Computed values

Compound, Symmetry, Functional, Remark, Result, measured
ZrPdSb, #62, DFT (r2SCAN), -, unscreened Drude plasma energy 2.52 eV; lowest unscreened intraband plasma energy over electric-field directions 2.06 eV; energy of the lowest-lying plasmon 17.03 eV; opaque-surface solar absorptance α_sol 50 %; VLT (10 nm film) 25 %; width of the photon-energy range with hyperbolic dispersion 0.00 eV, -
RhTi5S10, #2, DFT (r2SCAN), -, "resistivity × MFP, worst axis 50.4 ×10⁻¹⁶ Ω m²", -
BaMo6Te3S3, #174, r2SCAN+rVV10, -, mean atomic volume 25 Å³/atom, -
manganese tetrathiomolybdate (MnMoS4), #35, r2SCAN+SOC, -, orbital contribution to the Mn magnetic moment with spins oriented along the a axis -0.003 Bohr magnetons; orbital contribution to the Mo magnetic moment with spins oriented along the a axis -0.010 Bohr magnetons; orbital contribution to the Mn magnetic moment with spins oriented along the c axis -0.007 Bohr magnetons; orbital contribution to the Mo magnetic moment with spins oriented along the c axis -0.006 Bohr magnetons, -
C13H14O5, P21, r2SCAN+rVV10, -, occupation n_2p per C atom 2.7; occupied C 2p band center relative to the valence band maximum -4.71 eV; occupation n_1s per H atom 0.7; occupied H 1s band center relative to the valence band maximum -5.06 eV; occupation n_2p per O atom 4.5; occupied O 2p band center relative to the valence band maximum -3.66 eV, -
BaAu2As2, #12, DFT (r2SCAN), -, N(EF) 0.17 per eV per atom, -
MnCoZn2, I4/mmm, DFT (r2SCAN), -, net magnetic moment μ 1.3 μB/atom, -
EuCrAmSnO6, F-43m, r2SCAN+U, "One compound that might be among its lowest competing phases, EuCr4Am3O12 (structure by analogy, space group Pm, with 20 atoms in its primitive cell), went uncalculated, so the energy above the hull may be too low", formation energy relative to the convex hull 127 meV per atom, -
RbAg3S2, C2/m, DFT (r2SCAN), -, shear modulus of elasticity 13.3 GPa; Young's modulus of elasticity 35.5 GPa; Poisson's ratio ν 0.34; volumetric mass density 5.64 g/cm3; K 35.4 GPa; universal anisotropy 1.5, -
PuSb, P4/mmm, r2SCAN+rVV10, -, Pu–Sb nearest-neighbor distance 3.28 angstrom, -
C5H11NO5, #9, r2SCAN+rVV10 shifted to the HSE06 gap, -, static index of refraction (electronic only) 1.57; clamped-ion dielectric permittivity ε(∞) 2.47; index of refraction at 589 nm 1.58; zero-frequency electronic birefringence Δn(0) 0.030; birefringence Δn at 589 nm 0.031; Abbe number Vd 68, -
Hf3ZrCN3, #221, DFT (r2SCAN), -, calculated energy gap including spin-orbit interaction 0.00 eV, -
La3BiTe6, #36, r2SCAN+rVV10, -, calculated direct band gap 0.84 eV; calculated energy gap including spin-orbit interaction 0.52 eV, -
Ti2Fe3Ge, P63/mmc, DFT (r2SCAN), -, "resistivity × MFP, worst axis 30.3 ×10⁻¹⁶ Ω m²; spin polarisation of the current 34 %", -
Y3Mg3PdCuAl, #174, DFT (r2SCAN), -, N(EF) 0.82 per eV per atom, -
Y8Al, #139, DFT (r2SCAN), -, 4d-projected local density of states at the Fermi level per eV per yttrium atom 1.01; 3p-projected local density of states at the Fermi level per eV per aluminum atom 0.43, -
SrSc2O4, C2/c, r2SCAN shifted to the HSE06 gap, -, "n (E ∥ b, λ = 589 nm) 1.95; 589 nm refractive index for polarization 31° off the c-axis 1.96; refractive index n at 31° from [100] (λ = 589 nm) 1.97", -
RbTh2Se6, #71, r2SCAN+rVV10, -, "intraband plasma frequency 3.95 eV; Fermi-surface rms average of vF 14.6 ×10⁵ m/s; resistivity–mean free path product (ρλ) 46.0 ×10⁻¹⁶ Ω m²; ħω_p,min 0.12 eV; largest principal value of ωp 6.83 eV; ρ0λ along the best axis 15.4 ×10⁻¹⁶ Ω m²", -
Ti3PtGa2, #123, DFT (r2SCAN), -, 3d-projected local density of states at the Fermi level per eV per titanium atom 0.73; 5d-projected local density of states at the Fermi level per eV per platinum atom 0.14; 4s-projected local density of states at the Fermi level per eV per gallium atom 0.011; 4p-projected local density of states at the Fermi level per eV per gallium atom 0.12, -
Nb2W3Mo3, #71, DFT (r2SCAN), -, average volume of niobium atoms by Bader partitioning 14.3 Å³; average volume of tungsten atoms by Bader partitioning 17.8 Å³; average volume of molybdenum atoms by Bader partitioning 16.1 Å³, -
NiIn10S10, Pbam, DFT (r2SCAN), -, energy separation between the two highest valence bands 0.13 eV, -
Sr2AuN, #160, DFT (r2SCAN), -, mean atomic volume 24 Å³/atom, Sr2AuN (Cmcm): volume 23.61 Å³/atom (diffraction)
Zr2Ti3Ge4, #14, DFT (r2SCAN), -, average volume of zirconium atoms by Bader partitioning 15.4 Å³; average volume of titanium atoms by Bader partitioning 11.1 Å³; average volume of germanium atoms by Bader partitioning 22.3 Å³, -
La3AuGa2, #123, DFT (r2SCAN), -, reflectance trough wavelength 610 nm; reflectivity at the dip wavelength 59 %, -